Q: What does r2SCAN give for YSiGeTaO8 in I-4 (remark: doubtful: it includes the strain energy of another functional's geometry)?
A: The formation energy is -2.9 eV atom⁻¹.

Q: What does r2SCAN give for FeB-type TiSi in Pnma (remark: doubtful: it includes the strain energy of another functional's geometry)?
A: The formation energy is -0.8 eV atom⁻¹.
As measured, it has a formation enthalpy of -0.85 eV/atom (orthorhombic).

Q: What does LDA give for BiCrS2Br2 in Pmm2 (remark: doubtful: it includes the strain energy of another functional's geometry)?
A: The formation energy is -0.7 eV atom⁻¹.

Task: estimate the PBEsol result for a nanosheet of Zr2VSe6 (remark: doubtful: it includes the strain energy of another functional's geometry).
Answer: formation energy -1.0 eV atom⁻¹

Task: estimate the PBE result for a nanosheet of CdTeMoO6 in P-42_1m (thickness 1 layer) (remark: doubtful: it includes the strain energy of another functional's geometry).
Answer: formation energy -1.4 eV atom⁻¹

Q: What does PBEsol give for In4As3Sb in I-42m?
A: The formation energy is -0.2 eV atom⁻¹.

Q: What does PBE give for LaRhSi3 in I4mm?
A: The formation energy is -0.8 eV atom⁻¹.

Task: estimate the PBE result for PtNiGeSi in Pmn2_1 (remark: doubtful: it includes the strain energy of another functional's geometry).
Answer: formation energy -0.4 eV atom⁻¹

Q: What does LDA give for NbSi3C4 in P3m1?
A: The formation energy is -0.1 eV atom⁻¹.

Task: estimate the PBEsol result for Co2Ni3Si10 in Immm.
Answer: formation energy -0.5 eV atom⁻¹

Task: estimate the MACE-MPA-0 (machine-learned potential) result for ordered Hg0.5Zn0.5S0.5Se0.5 in R3m.
Answer: formation energy -0.5 eV atom⁻¹

Task: estimate the LDA result for Y3In2Al3N8 in Cm (remark: doubtful: it includes the strain energy of another functional's geometry).
Answer: formation energy -1.2 eV atom⁻¹

Task: estimate the PBEsol result for Zn2ScInAl2O8 in C2/m.
Answer: formation energy -2.4 eV atom⁻¹

Task: estimate the LAK result for ordered Co2Hf0.5Zr0.5Ge2 in Cmmm (remark: doubtful: it includes the strain energy of another functional's geometry).
Answer: formation energy -0.2 eV atom⁻¹

Task: estimate the PBEsol result for ordered Li3SbSe1.5S1.5 in P1.
Answer: formation energy -0.9 eV atom⁻¹

Q: What does LDA give for Sc2MnS3 in Immm (remark: not the ground state; doubtful: it includes the strain energy of another functional's geometry)?
A: The formation energy is -1.7 eV atom⁻¹.

Task: estimate the optB86b-vdW result for a sheet of V2TaNbAs4Br4 (remark: doubtful: it includes the strain energy of another functional's geometry).
Answer: formation energy -0.4 eV atom⁻¹

Task: estimate the PBE result for 3R-tantalum disulfide (remark: doubtful: it includes the strain energy of another functional's geometry).
Answer: formation energy -1.1 eV atom⁻¹
In experiments on TaS2 (hexagonal), the formation enthalpy is -354 kJ/mol, or -1.223 eV/atom (298 K).

Q: What does PBE+D3(BJ) give for GeSSe in P3m1?
A: The formation energy is -0.3 eV atom⁻¹.

Task: estimate the PBEsol result for ordered Ta0.5Nb0.5P in Cm.
Answer: formation energy -1.1 eV atom⁻¹

Q: What does r2SCAN give for LiMoC2 in R-3m?
A: The formation energy is 0.5 eV atom⁻¹.

Task: estimate the TPSS result for rutile HfO2 in P42/mnm (remark: doubtful: it includes the strain energy of another functional's geometry).
Answer: formation energy -3.6 eV atom⁻¹
When HfO2 (phase not stated) is measured, the formation enthalpy is -1140 kJ/mol (298 K).

Q: What does LDA give for In3GaTe4 in Cmcm (remark: doubtful: it includes the strain energy of another functional's geometry)?
A: The formation energy is -0.2 eV atom⁻¹.

Task: estimate the MACE-MPA-0+D3(BJ) (machine-learned potential) result for NaTaO3 in R-3.
Answer: formation energy -2.8 eV atom⁻¹
In the lab, NaTaO3 (orthorhombic perovskite, Pnma) shows a formation enthalpy of -1378 kJ/mol (powder, 298 K, oxide melt solution calorimetry with thermochemical cycle).

Task: estimate the PET-OMat-S (machine-learned potential) result for TiNbAlC in P-3m1.
Answer: formation energy -0.6 eV atom⁻¹

Task: estimate the PBEsol result for BaGa3Au2 in P-3m1.
Answer: formation energy -0.5 eV atom⁻¹

Q: What does PBE+D3(BJ) give for a sheet of 1T-Nb2CS2 in P-3m1 (1 layer)?
A: The formation energy is -1.0 eV atom⁻¹.

Q: What does PBEsol give for R-niobium pentoxide (remark: doubtful: it includes the strain energy of another functional's geometry)?
A: The formation energy is -2.7 eV atom⁻¹.
In the lab, Nb2O5 (phase not stated) shows a formation enthalpy of -442 kcal/mol, or -2.74 eV/atom.

Task: estimate the PBEsol result for MnSTe in Pca2_1.
Answer: formation energy -0.3 eV atom⁻¹

Task: estimate the r2SCAN result for Co3Ir6Ag2Cu in Pm (remark: doubtful: it includes the strain energy of another functional's geometry).
Answer: formation energy 0.2 eV atom⁻¹

Task: estimate the LDA result for ordered In0.5Ga0.5P in Amm2 (remark: doubtful: it includes the strain energy of another functional's geometry).
Answer: formation energy -0.3 eV atom⁻¹

Q: What does SevenNet-l3i5 (machine-learned potential) give for TaNb6N7 in P-6m2?
A: The formation energy is -1.1 eV atom⁻¹.